Calculated properties

Q: What does GGA-PBE give for AuCu2(11-20) surface in P-3m1 (film thickness 4.1 Å)?
A: The calculated band-gap energy is 0.00 eV.

Task: estimate the r²SCAN+rVV10 result for a (001)-oriented slab of BaLa2HfO6 (thickness: approx. 9 Å, indexing: ordered cell, substitution: Y for outermost La).
Answer: IP 5.00 eV

Task: estimate the r²SCAN+D3(BJ)-ATM result for Cu substituting for Mg in Mg2Zn3O5 in Imm2 (1 in 6).
Answer: cell spin magnetic moment 1 Bohr magnetons and maximum site-projected spin moment 0.653 Bohr magnetons

Q: What does GGA-PBEsol give for a (0001)-oriented slab of CaMg2Sb2 (ca. 8 Å thick)?
A: The IP is 4.04 eV.

Q: What does GGA-PBE give for MnP-type nickel monosilicide(001) surface (film thickness 11.2 Å)?
A: The mean nearest-neighbour distance is 2.283 angstrom, the separation of the film's two opposite outermost atomic planes is 9.784 angstrom and the minimum distance between any two atoms is 2.254 angstrom.

Q: What does GGA-PBEsol give for IrPt3Si4 in Pm?
A: The electronic density of states near the Fermi level (within about 0.4 eV) is 0.216 states/eV per atom.

Q: What does LAK give for VCrTe3 in R-3?
A: The net spin moment is 1.02 μB/atom.

Q: What does PW91 give for the (11-20) surface of ZrTiC in R3m (6.4 Å film)?
A: The WF is 2.45 eV.

Task: estimate the GGA-PBEsol result for bcc columbium(110) surface (film thickness 9.2 Å).
Answer: surface energy γ 2.29 J m⁻²
When Nb (Im-3m) is measured, the mean surface energy is 2.1 J/m² (high temperature, printed temperature unit doubtful).

Q: What does LDA give for MnPd4Zn(010) surface in P21/m (film thickness 6.2 Å) (remark: not the ground state; doubtful: it includes the strain energy of another functional's geometry)?
A: The surface energy γ is 2.09 J m⁻².

Task: estimate the r²SCAN result for a nanosheet of GeAsSe in Pnna (thickness of 3 layers).
Answer: IP 5.85 eV

Task: estimate the PBE+U result for ordered Ba0.5Ca0.5Hf0.75Ti0.25O3 in P-4.
Answer: hole effective mass mh* harmonically averaged over directions 1.232 m₀

Task: estimate the PBE+D3(BJ) result for MoPI in P63mc.
Answer: cell parameter a 3.335 angstrom and lattice parameter c 12.39 angstrom

Task: estimate the GGA-PBEsol result for the point defect Se_Cl in Mg2AsCl in P3m1 (doped with 11.1% selenium, biaxially strained by -1.2% in the ordered crystal's own (0001) plane).
Answer: cell parameter a 3.984 angstrom, lattice parameter c 6.589 angstrom, average distance from the dopant site to its nearest neighbor 2.534 angstrom and per-atom volume change ΔV/V0 0.812 %

Task: estimate the PET-OMAD-S (machine-learned potential) result for ordered Ga0.5In0.5As0.75Sb0.25 in Pmm2.
Answer: polycrystalline transverse sound velocity 2.181 km s⁻¹ and ΘD (elastic) 242.0 K

Q: What does GGA-PBEsol give for the (11-20) surface of RhCo in P-6m2 (3.9 Å film)?
A: The net spin moment is 1.37 μB/atom.

Task: estimate the r²SCAN result for the point defect Hf_Ta in tantalum trialuminide in Cmmm (sublattice concentration 1/9).
Answer: substitution energy -0.31 eV

Q: What does GGA-PBEsol give for the point defect Ni_Co in fcc cobalt metal (x_Ni = 3.7%)?
A: The cell parameter a is 3.462 angstrom, the average distance from the dopant site to its 12 nearest neighbors is 2.453 angstrom and the per-atom volume change ΔV/V0 is -0.126 %.

Task: estimate the GGA-PBE result for the (111) surface of NiCu2 in Fm-3m (12.7 Å film).
Answer: surface energy γ 1.03 J m⁻²

Task: estimate the r²SCAN result for Nb2TiMoS8 in Pm.
Answer: formation energy from the elements -1.02 eV per atom

Q: What does GGA-PBEsol give for monoclinic cobalt monogermanide(110) surface (film thickness 10.6 Å)?
A: The mean nearest-neighbour distance is 2.328 angstrom, the separation of the film's two opposite outermost atomic planes is 10.01 angstrom and the minimum distance between any two atoms is 2.274 angstrom.

Q: What does GGA-PBEsol give for a neutral Al vacancy in C15 CaAl2 in Fd-3m (24-atom cell, Al-rich)?
A: The E_f is 1.52 eV.

Task: estimate the r²SCAN result for Al2B4P3N3 in C2.
Answer: formation energy from the elements -0.29 eV per atom

Task: estimate the GGA-PBEsol result for the point defect V_Ge^0 in Si2CGe in P-4m2 (vs. pure elements, 32 atoms/cell) (remark: doubtful).
Answer: E_f -0.17 eV

Task: estimate the PBE0@PBE result for the point defect V_H^0 (site 2 of 2) in LiH2N in C2 (32-atom host supercell).
Answer: calculated energy gap between occupied and unoccupied states 3.441 eV, cell spin magnetic moment 1 Bohr magnetons and maximum site-projected spin moment 0.293 Bohr magnetons

Q: What does r²SCAN give for the point defect K_Ba in BaPtP in P213 (sublattice concentration 1/8)?
A: The cell parameter a is 6.555 angstrom, the average distance from the dopant site to its 20 nearest neighbors is 3.669 angstrom and the per-atom volume change ΔV/V0 is -0.587 %.

Task: estimate the rev-vdW-DF2 result for a nanosheet of InSb3Se3Te3 (remark: doubtful).
Answer: conduction band minimum below the vacuum level 4.91 eV

Task: estimate the GGA-PBEsol result for the point defect Nb_Ti in TiNiSi2 in Pmmm (sublattice concentration 1/8).
Answer: cell parameter a 3.500 angstrom, lattice constant b 3.773 angstrom, lattice parameter c 3.792 angstrom, average distance from the dopant site to its 12 nearest neighbors 2.662 angstrom and per-atom volume change ΔV/V0 0.729 %

Task: estimate the B3LYP result for the point defect Mo_Sb in BSbO4 in I41/amd (x_Mo = 12.5%).
Answer: calculated energy gap between occupied and unoccupied states 2.153 eV, cell spin magnetic moment 0.998 Bohr magnetons and maximum site-projected spin moment 0.841 Bohr magnetons

Task: estimate the GGA-PBEsol result for LiC in Immm (remark: doubtful).
Answer: lattice parameter c 5.354 angstrom
As measured, it has a = 3.652, b = 4.831, c = 5.434 Å (diffraction, on the paper's own axes).

Q: What does GGA-PBEsol give for zinc-blende CdSe in F-43m?
A: The Poisson's ratio (Hill) is 0.366, the longitudinal sound velocity vl (polycrystalline) is 3.597 km s⁻¹, the polycrystalline transverse sound velocity is 1.651 km s⁻¹ and the ΘD (elastic) is 182.0 K.
Experiment gives CdSe (P63mc) a Poisson's ratio of 0.37, a longitudinal speed of sound of 3.63 km/s, a transverse speed of sound of 1.59 km/s and a Debye temperature of 182 K.

Task: estimate the r²SCAN result for Cu3AlIn2O6(010) surface in C2/m (film thickness 4.7 Å).
Answer: conduction band minimum below the vacuum level 3.73 eV